DFT results

HSE06 predicts that α-BiB3O6 has a calculated min. direct gap of 5.86 eV. HSE06 gives rhombohedral Ag3AuO2 in R-3m a calculated min. direct gap of 1.60 eV. HSE06 gives rhombohedral CuGePS in R3m a calculated min. direct gap of 0.66 eV, a ρ_calc of 4.37 g cm⁻³ and a signed distance to the hull of all other phases (positive above) of -14 meV/atom. HSE06 gives orthorhombic Li2MgGeO4 in Pmn2_1 a calculated min. direct gap of 5.85 eV. Experiment gives Li2MgGeO4 (Pmn21) a band gap of 5.47 eV (orthorhombic Pmn2_1, powder, 300 K, diffuse reflectance spectroscopy). HSE06 predicts that orthorhombic Na5WO4N in Cmc2_1 has a calculated min. direct gap of 4.82 eV. HSE06 predicts that In4Se3 in Pnnm has a calculated min. direct gap of 0.62 eV and a calculated E_g (with SOC) of 0.59 eV. Measurements on In4Se3 (Pnnm) find a band gap of 0.65 eV and a band gap of 0.65 eV (approximate). HSE06 predicts that cubic Sr6HfO8 in Fm-3m has a calculated min. direct gap of 5.12 eV and a calculated E_g (with SOC) of 5.08 eV. HSE06 gives tetragonal CaSeO4 in I4_1/a a calculated min. direct gap of 5.86 eV.